First-principles data

We ran PBE on the (001) surface of Ta3Ge5Si (C2) (slab thickness = 6.8 Å) and found that its workfunction is 4.3 eV.
When a (001) film of InGaBi2 (about 15 Å thick, with Sb for the outermost Bi) is calculated with LDA, the workfunction is 5.0 eV.
When a (110) film of Co (about 9 Å thick, with Cu for the outermost Co) is calculated with PBEsol, the workfunction is 4.7 eV.
When a (110) thin film of RuIr (approximately 8 Å thick, {100} in cubic notation, with germanium replacing the outermost iridium) is calculated with PBEsol, the workfunction is 4.6 eV.
When the (010) surface of InSe (Pnnm) (16.7 Å film) is calculated with HSEsol (remark: doubtful: the k-mesh, or the interpolation on it, may be too coarse), the workfunction is 4.7 eV. Measurements on InSe (R3m) find a work function of 4.5 eV ((001) face, XPS secondary-electron cutoff).
We ran PBE on the (010) surface of TaNb2N3 (Cm) (5.9 Å film) and found that its workfunction is 4.2 eV.
We ran PBE on the (10-10) surface of MoC (P6_3/mmc) (slab thickness = 5.0 Å) and found that its workfunction is 4.5 eV. In the lab, MoC (phase not stated) shows a work function of 3.8 eV.
We ran r2SCAN on the (001) surface of AuIn2Sb2 (P2/c) (slab thickness = 5.7 Å) and found that its workfunction is 4.0 eV.
We ran SCAN on a (010) film of TiSi (about 10 Å thick, with Hf for the outermost Ti) and found that its workfunction is 3.5 eV.
We ran PBEsol on the (11-20) surface of WC-type TaC (slab thickness = 9.1 Å) and found that its workfunction is 4.2 eV. In the lab, TaC (Fm-3m) shows a work function of 3.8 eV.
When a sheet of GeSb2STe3 (R3m) (1 layer) is calculated with PBEsol+SOC (remark: doubtful), the workfunction is 4.5 eV.
We ran vdW-DF2 on the (10-11) surface of AgAl4 (R-3m) (7.5 Å film) and found that its workfunction is 4.1 eV.
When the (100) surface of LaNi2Ge2 (I4/mmm) (4.2 Å film) is calculated with LDA, the workfunction is 4.2 eV.
When the (010) surface of ZrTiNbN3 (Imm2) (4.4 Å film) is calculated with WC, the workfunction is 2.4 eV.
We ran PBE+D3 on the (110) surface of rock-salt CdO (slab thickness = 11.7 Å) and found that its workfunction is 4.8 eV.
When the (11-20) surface of ordered Ta0.5Nb0.5C (P-6m2) (slab thickness = 9.1 Å) is calculated with PBEsol, the workfunction is 4.0 eV.
When the (010) surface of Ti2HfCN2 (Imm2) (slab thickness = 6.5 Å) is calculated with PBEsol, the workfunction is 3.1 eV.
When the (001) surface of Ca2InN (Cmcm) (slab thickness = 12.5 Å) is calculated with r2SCAN, the workfunction is 3.3 eV.
We ran LDA+U on a two-dimensional structure of SnCuO2 (P4mm) (layer count 1) (remark: doubtful) and found that its workfunction is 5.6 eV.
When the (100) surface of Pt2CuAl6 (I4/mmm) (4.2 Å film) is calculated with PBE, the workfunction is 4.4 eV.
We ran PBEsol on the (110) surface of CaAl2C2 (P2/m) (slab thickness = 10.0 Å) and found that its workfunction is 3.4 eV.
When the (0001) surface of hcp Zn (P6_3/mmc) (slab thickness = 16.2 Å) is calculated with PBEsol, the workfunction is 4.3 eV. In experiments on the (0001) surface of Zn (P63/mmc), the work function is 4.4 eV (single crystal, (0001) face, photoemission).
When the (100) surface of TaVN2 (Imm2) (slab thickness = 4.3 Å) is calculated with PBE, the workfunction is 3.6 eV.
When the (110) surface of LiMg2Ag (Fm-3m) (slab thickness = 9.4 Å) is calculated with PBE, the workfunction is 3.9 eV.
When P_{Se} in a sheet of WSSe (1 in every 12 substituted) is calculated with rSCAN (remark: doubtful), the workfunction is 6.1 eV.
We ran HSE06 on Br substituting for Te (next to 2 Mo and 1 W) in a sheet of WMoTe4 (6.25% Br) and found that its workfunction is 3.5 eV.
When the (0001) surface of dhcp Al (P6_3/mmc) (slab thickness = 16.2 Å) is calculated with r2SCAN, the workfunction is 4.1 eV. In the lab, Al (Fm-3m) shows a work function of 4.26 eV.
When the (100) surface of Ni2GeSi (P21) (9.2 Å film) is calculated with PBEsol, the workfunction is 4.7 eV.
When the (111) surface of isoferroplatinum (Pt3Fe) (slab thickness = 8.9 Å) is calculated with r2SCAN (remark: not the ground state), the workfunction is 5.3 eV.
We ran PBEsol on the (10-10) surface of ScInN2 (R-3m) (5.6 Å film) and found that its workfunction is 4.6 eV.
When Sb_{Ge}[0] in a sheet of GeSb2Se2Te2 (28-atom supercell) is calculated with r2SCAN (remark: doubtful), the workfunction is 3.9 eV.
We ran PBEsol on the (11-20) surface of ordered W0.5Mo0.5B2 (R3m) (slab thickness = 4.5 Å) and found that its workfunction is 5.0 eV.